With PBEsol, we obtain for β-Si3N4 in P63/m (at 10 GPa) (remark: without LO-TO splitting) a highest Γ-point phonon frequency of 1089 cm-1. Experimentally, Si3N4 (P63/m) at ambient pressure has a highest zone-centre phonon of 1047 cm⁻¹ (Raman).
With PBEsol, we obtain for Hg1 Y1 in Pm3̄m an elastic stiffness c44 of 39.73 GPa, a melting temperature of 1617 K, a Poisson's ratio (Voigt–Reuss–Hill average) of 0.330, a polycrystalline longitudinal sound velocity of 3.392 km/s, a S-wave velocity of the polycrystalline material of 1.708 km/s and a θD^el of 196.0 K.
With PBE, we obtain for ferroelectric orthorhombic hafnium oxide (+1% axial strain in the [100] direction) a largest O–ligand distance in the first coordination shell of 2.296 Å and an average strain perpendicular to the loading direction of -0.205 %.
Calculations on K5 Li1 S6 in Amm2 with PBEsol yield a hole effective mass (harmonic mean over directions) of 2.147 m_e.
With revPBE, we obtain for C4 Hf1 Y1 in Pmmm (-0.5% isotropic strain within the (001) plane) a DOS within ~0.2 eV of EF of 0.203 states/eV per atom.
Calculations on Co1 Ni1 O3 in R3̄ (-1.5% isotropic strain within the (0001) plane) with PBEsol yield a V/N of 8.5 Å³ per atom.
Calculations on WReSe2Te2 in P-6m2 with rev-vdW-DF2 yield a theoretical density of 9.678 g cm⁻³, a mean NN distance of 2.639 Å, a unit-cell parameter a of 3.358 Å, a c of 13.76 Å and a ⟨dNN⟩ (Re site, 6-fold coordination) of 2.719 Å.
With PBEsol, we obtain for GaAl3O6 in R-3 (-2% biaxial strain in the (0001) plane) a strain perpendicular to the (0001) plane of 1.014 %.
Calculations on Re1 Se8 Ta1 W2 in Pmm2 (+1.6% axial strain along [001] at fixed cross-section) with PBE yield a DOS within ~0.4 eV of EF of 0.365 states/eV per atom.
Calculations on TiSi in Cmmm (+1.6% uniaxial strain along [001], other dimensions held) with PET-MAD-S 1.6 (machine-learned potential) yield a lowest zone-center optical phonon frequency (negative if imaginary) of 147.2 cm-1.
With CHGNet 0.3.0 (machine-learned potential), we obtain for Ge2 N2 O1 in Cc (+1% axial strain in the [010] direction) a V/N of 13.7 Å³ per atom. Measurements on unstrained Ge2 N2 O1 (Cmc21) find a volume of 13.68 Å³/atom (diffraction).
With PET-MAD-S 1.6 (machine-learned potential), we obtain for an isolated sheet of Nb1 S1 Se1 (uniaxially strained in-plane by -0.75%, normal to a shortest lattice vector) a strain energy Es of 0.257 meV/atom and a uniaxial stress (tension positive) of -0.381 N/m.
Calculations on Br1 Cl1 N2 Ti2 in Pmm2 (+0.75% isotropic strain within the (001) plane) with MACE-MPA-0+D3(BJ) (machine-learned potential) yield a lowest zone-center optical phonon frequency (negative if imaginary) of 82.83 cm-1.
With r2SCAN, we obtain for Zr₂CSn MAX phase (-0.75% isotropic strain within the (0001) plane) a DOS within ~0.2 eV of EF of 0.390 states/eV per atom, a strain energy Es of 1.655 meV/atom and an average of the two in-plane principal stresses (tension taken as positive) of -1.823 GPa.
With PBE, we obtain for zinc-blende aluminum phosphide in F4̄3m (+3.6% axial strain in the [110] direction) a lowest zone-center optical phonon frequency (negative if imaginary) of 412.0 cm-1.
With HSE06@PBE, we obtain for magnesium sulfide in P6₃mc (1.5 GPa) a computed bandgap energy of 4.62 eV.